Calculated properties

crystal	symmetry	theory	remark	result	observed
beta-Si<sub>3</sub>N<sub>4</sub>	-	G0W0 with the Bethe-Salpeter equation (from r2SCAN)	estimated for the indirect exciton, with the direct one at 6.52 eV	computed optical energy gap from BSE on top of G0W0 6.29 eV	Si3N4 (amorphous): band gap = 5.0 eV (stoichiometric)
ZnMg<sub>4</sub>O<sub>5</sub>	No. 12	G0W0 with the Bethe-Salpeter equation (from r2SCAN)	estimated for the indirect exciton, with the direct one at 6.43 eV	computed optical energy gap from BSE on top of G0W0 5.89 eV	-
byströmite (MgSb<sub>2</sub>O<sub>6</sub>)	-	G0W0 with the Bethe-Salpeter equation (from r2SCAN)	-	computed optical energy gap from BSE on top of G0W0 3.58 eV; energy of the lowest-lying direct excitonic state at the G₀W₀+BSE level 3.58 eV; computed exciton binding energy E<sub>b</sub> accounted for in the optical band gap 0.29 eV	optical gap = 4.3 eV (powder, optical)
WBa<sub>2</sub>O<sub>3</sub>F<sub>4</sub>	No. 9	G0W0 with the Bethe-Salpeter equation (from r2SCAN)	-	computed optical energy gap from BSE on top of G0W0 4.54 eV; energy of the lowest-lying direct excitonic state at the G₀W₀+BSE level 4.54 eV; computed exciton binding energy E<sub>b</sub> accounted for in the optical band gap 1.76 eV	-
In<sub>4</sub>Ba<sub>3</sub>O<sub>9</sub>	No. 155	G0W0 with the Wannier-Mott model (from r2SCAN)	with the binding by the Wannier-Mott model	computed optical energy gap from BSE on top of G0W0 3.24 eV; energy of the lowest-lying direct excitonic state at the G₀W₀+BSE level 3.26 eV	-
delta-AlLiO<sub>2</sub>	-	G0W0 with the Bethe-Salpeter equation (from r2SCAN)	estimated for the indirect exciton, with the direct one at 9.41 eV	computed optical energy gap from BSE on top of G0W0 9.18 eV	-
InCdSbTe	No. 160	G0W0 with the Wannier-Mott model (from r2SCAN)	with the binding by the Wannier-Mott model	computed optical energy gap from BSE on top of G0W0 0.69 eV; energy of the lowest-lying direct excitonic state at the G₀W₀+BSE level 0.69 eV	-
ecandrewsite (TiZnO<sub>3</sub>)	-	G0W0 with the Bethe-Salpeter equation (from r2SCAN)	-	computed optical energy gap from BSE on top of G0W0 4.55 eV; energy of the lowest-lying direct excitonic state at the G₀W₀+BSE level 4.57 eV; computed exciton binding energy E<sub>b</sub> accounted for in the optical band gap 0.51 eV	band gap = 3.1 eV
Sr<sub>3</sub>SbBO<sub>3</sub>	No. 194	G0W0 with the Bethe-Salpeter equation (from r2SCAN)	-	computed optical energy gap from BSE on top of G0W0 3.14 eV; energy of the lowest-lying direct excitonic state at the G₀W₀+BSE level 3.19 eV; computed exciton binding energy E<sub>b</sub> accounted for in the optical band gap 0.59 eV	-
UK<sub>2</sub>TeO<sub>7</sub>	No. 14	G0W0 with the Bethe-Salpeter equation (from r2SCAN)	-	computed optical energy gap from BSE on top of G0W0 3.40 eV; energy of the lowest-lying direct excitonic state at the G₀W₀+BSE level 3.48 eV; computed exciton binding energy E<sub>b</sub> accounted for in the optical band gap 1.87 eV	-
Ta<sub>7</sub>YO<sub>19</sub>	No. 188	G0W0 with the Bethe-Salpeter equation (from r2SCAN)	-	computed optical energy gap from BSE on top of G0W0 4.45 eV; energy of the lowest-lying direct excitonic state at the G₀W₀+BSE level 4.45 eV; computed exciton binding energy E<sub>b</sub> accounted for in the optical band gap 0.63 eV	-
CdGe<sub>2</sub>O<sub>5</sub>	No. 2	G0W0 with the Bethe-Salpeter equation (from r2SCAN)	estimated for the indirect exciton, with the direct one at 4.10 eV	computed optical energy gap from BSE on top of G0W0 3.92 eV	-
ScAsO<sub>3</sub>	No. 160	G0W0 with the Bethe-Salpeter equation (from r2SCAN)	estimated for the indirect exciton, with the direct one at 5.97 eV	computed optical energy gap from BSE on top of G0W0 5.65 eV	-
calcite-type InBO<sub>3</sub>	-	G0W0 with the Bethe-Salpeter equation (from r2SCAN)	estimated for the indirect exciton, with the direct one at 5.70 eV	computed optical energy gap from BSE on top of G0W0 5.22 eV	band gap = 5.4 eV (powder)
ilmenite-type BiNaO<sub>3</sub>	-	G0W0 with the Bethe-Salpeter equation (from r2SCAN)	estimated for the indirect exciton, with the direct one at 2.90 eV	computed optical energy gap from BSE on top of G0W0 2.76 eV	band gap = 2.53 eV
SrBi2O6	P-31m	G0W0 with the Bethe-Salpeter equation (from r2SCAN)	estimated for the indirect exciton, with the direct one at 2.94 eV	computed optical energy gap from BSE on top of G0W0 2.71 eV	optical gap = 2.0 eV (diffuse reflectance)
BiSb<sub>3</sub>S<sub>6</sub>	No. 26	G0W0 with the Wannier-Mott model (from r2SCAN)	with the binding by the Wannier-Mott model	computed optical energy gap from BSE on top of G0W0 1.81 eV; energy of the lowest-lying direct excitonic state at the G₀W₀+BSE level 1.81 eV	-
NaRbSe<sub>2</sub>O<sub>7</sub>	No. 2	G0W0 with the Bethe-Salpeter equation (from r2SCAN)	-	computed optical energy gap from BSE on top of G0W0 4.92 eV; energy of the lowest-lying direct excitonic state at the G₀W₀+BSE level 4.97 eV; computed exciton binding energy E<sub>b</sub> accounted for in the optical band gap 2.16 eV	-
alumotantite (TaAlO<sub>4</sub>)	-	G0W0 with the Bethe-Salpeter equation (from r2SCAN)	estimated for the indirect exciton, with the direct one at 5.10 eV	computed optical energy gap from BSE on top of G0W0 4.96 eV	-
NaSi	No. 15	G0W0 with the Wannier-Mott model (from r2SCAN)	estimated for the indirect exciton, with the direct one at 2.08 eV, and with the binding by the Wannier-Mott model	computed optical energy gap from BSE on top of G0W0 2.00 eV	-
orthorhombic perovskite ZrCaO<sub>3</sub>	-	G0W0 with the Bethe-Salpeter equation (from r2SCAN)	-	computed optical energy gap from BSE on top of G0W0 5.76 eV; energy of the lowest-lying direct excitonic state at the G₀W₀+BSE level 5.76 eV; computed exciton binding energy E<sub>b</sub> accounted for in the optical band gap 0.51 eV	-
AlYSe<sub>3</sub>	No. 14	G0W0 with the Bethe-Salpeter equation (from r2SCAN)	estimated for the indirect exciton, with the direct one at 3.07 eV	computed optical energy gap from BSE on top of G0W0 3.00 eV	-
LT-Mo<sub>2</sub>ZrO<sub>8</sub>	-	G0W0 with the Bethe-Salpeter equation (from r2SCAN)	estimated for the indirect exciton, with the direct one at 4.16 eV	computed optical energy gap from BSE on top of G0W0 4.02 eV	-
Zr<sub>2</sub>MgO<sub>5</sub>	No. 63	G0W0 with the Bethe-Salpeter equation (from r2SCAN)	estimated for the indirect exciton, with the direct one at 6.02 eV	computed optical energy gap from BSE on top of G0W0 5.90 eV	-